Simulation summary

Compound	Symmetry	Case	Functional	Remark	Result	experiment
K4Hf5O12	P-3m1	-	HSE06	-	computed minimum direct band gap 4.79 eV; computed Eg (with SOC) 4.79 eV; ρ_calc 6.82 g/cm3; energy relative to competing phases -15 meV/atom	-
NaLiBe2As2	P4/nmm	-	HSE06	-	computed minimum direct band gap 1.77 eV	-
Mn4CrS5	Cmc21	-	r2SCAN	-	computed minimum direct band gap 0.32 eV	-
Pb3Zn3(TeO6)(PO4)2	P321	-	HSE06	-	computed minimum direct band gap 4.90 eV; computed Eg (with SOC) 4.46 eV; ρ_calc 6.35 g/cm3; energy relative to competing phases -28 meV/atom	band gap 4.9 eV (trigonal), density 6.469 g/cm³ (trigonal, calculated from X-ray cell)
RhI2Br	C2/m	-	HSE06	-	computed minimum direct band gap 2.13 eV	-
CaMn2O4	Ama2	-	r²SCAN+U+rVV10	-	computed minimum direct band gap 1.59 eV	-
CsK2Lu3O6	Cmcm	-	HSE06	-	computed minimum direct band gap 5.05 eV; ρ_calc 7.11 g/cm3; energy relative to competing phases 12 meV/atom	-
Mg4Mn2As2Te3	R-3m	-	HSE06	-	computed minimum direct band gap 1.92 eV	-
RbBiF6	R-3	-	HSE06	-	computed minimum direct band gap 5.57 eV; ρ_calc 4.61 g/cm3	-
CaLaH5	R3m	-	r²SCANh	-	computed minimum direct band gap 2.53 eV; ρ_calc 3.60 g/cm3; energy relative to competing phases 24 meV/atom	-
rocksalt YN	-	-	HSE06	-	computed minimum direct band gap 1.54 eV	smallest direct gap 1.45 eV (powder, optical absorption edge)
Ga2(BO3)F3	P321	-	HSE06	-	computed minimum direct band gap 6.70 eV	-
Cs2ThSe3	C2/m	-	HSE06	-	computed minimum direct band gap 3.48 eV; computed Eg (with SOC) 3.23 eV	-
NaBF4	I41/a	-	PBE	-	computed minimum direct band gap 7.73 eV	-
WBO4	I41/amd	-	r²SCANh	-	computed minimum direct band gap 2.17 eV; ρ_calc 8.16 g/cm3	-
RbAu3Se2	P-3m1	-	HSE06	-	computed minimum direct band gap 2.55 eV	-
cubic Rb2KLuF6	-	-	HSE06	-	computed minimum direct band gap 7.98 eV	-
Mg(OH)2	Fdd2	-	rVV10	-	computed minimum direct band gap 4.79 eV	-
Na5ReO6	C2/m	-	r2SCAN	-	computed minimum direct band gap 2.73 eV	-
BaAg2SiTe4	I222	-	HSE06	-	computed minimum direct band gap 0.18 eV	-
LiVMoF6	P42nm	-	r²SCAN+rVV10	-	computed minimum direct band gap 2.04 eV	-
CsB2F7	P-1	-	r²SCAN0	-	computed minimum direct band gap 11.57 eV; ρ_calc 2.78 g/cm3; energy relative to competing phases -9 meV/atom	-
IrAsSe	P213	-	HSE06	-	computed minimum direct band gap 2.53 eV	-
Li2SnSe3	Imm2	-	HSE06	-	computed minimum direct band gap 1.98 eV	-
K3TaSe6	C2	no spin	r2SCAN	-	computed minimum direct band gap 1.36 eV	-
MoSeI	F-43m	-	HSE06	-	computed minimum direct band gap 1.83 eV	-
AlGeS	R-3m	-	HSE06	-	computed minimum direct band gap 1.04 eV	-
LiSmO2	P4/mmm	-	HSE06	4f levels left out	computed minimum direct band gap 2.35 eV	-
RbBi2F7	P-3m1	-	HSE06	-	computed minimum direct band gap 6.51 eV; ρ_calc 6.72 g/cm3; energy relative to competing phases 88 meV/atom	-
Na2TeI6	P-31c	-	HSE06	-	computed minimum direct band gap 2.69 eV	-
Li2CrO3	Cm	-	r²SCAN+U	-	computed minimum direct band gap 3.04 eV	-
Cs2NiSb2	Cmcm	-	HSE06	-	computed minimum direct band gap 1.52 eV	-